Within DFT (PBE), ordered Mg$_{0.5}$Zn$_{0.5}$Se (space group P-4m2) (+1% isotropic strain within the (100) plane) is found to have an orientationally averaged effective hole mass (harmonic average) of 0.349 m_0, an E(ε) − E(0) of 1.385 meV atom⁻¹ and a mean in-plane stress σ$_∥$ (positive = tensile) of 0.925 GPa.
ordered Ta$_{2.5}$Nb$_{2.5}$N$_6$ (space group P321) (in the Ta$_5$V$_5$N$_{12}$ lattice) was studied in hybrid DFT (HSE06), where its calculated bandgap equals 0.00 eV.
YRe$_2$FeO$_8$ (space group P2/c) was studied in DFT (r2SCAN), where its largest atomic spin magnetic moment equals 3.690 μ_B.
MoAg (space group Cmmm) was studied in DFT (r2SCAN), where its atomic volume equals 16.2 Å^3/atom.
MnO2 (space group I41/amd) was studied in DFT (PBEsol) (remark: not the ground state), where its atomic volume equals 10.2 Å^3/atom. In experiments on MnO2 (P42/mnm), the volume is 9.25 Å³/atom (diffraction).
Within DFT (PBEsol), PbS2O5 (space group P21/c) (+1% biaxial strain in the (001) plane) is found to have a lattice parameter a of 4.519 Å, a unit-cell edge length b of 9.354 Å, a cell length c of 11.94 Å, a density of 4.882 g/cm3, a ⟨d$_{NN}$⟩ of 1.654 Å and a smallest first-neighbour distance of lead of 2.484 Å.
Within DFT (PBEsol), LiV2O4 (space group Fd-3m) (started as Fd-3m) is found to have a D(E) averaged from about 0.4 eV below to about 0.4 eV above E$_F$ of 0.674 states/eV per atom, a near-E$_F$ spin polarization of 71.65 % and a largest atomic spin magnetic moment of 1.229 μ_B.
Within DFT (PBE), Cd4Se3Te (space group P3m1) is found to have an atomic volume of 31.1 Å^3/atom.
Tm$_6$Co$_2$In (space group Immm) was studied in DFT (PBE), where its atomic volume equals 24.1 Å^3/atom.
Within SevenNet-l3i5 (machine-learned potential), GdYTe$_2$ (space group P-6m2) is found to have a formation energy from the elements of -1.38 eV atom⁻¹.
Within MACE-MPA-0 (machine-learned potential), TiTa$_3$Co$_8$ (space group P3m1) (uniaxial strain ∥ [0001]: -0.75%) is found to have an atomic volume of 12.6 Å^3/atom.
Within DFT (r2SCAN), MgZnSc4O8 (space group F-43m) (+2.4% uniaxial strain along [001]) is found to have an orientationally averaged effective hole mass (harmonic average) of 1.204 m_0, an E(ε) − E(0) of 3.425 meV atom⁻¹ and a uniaxial normal stress (compression negative) of 4.063 GPa.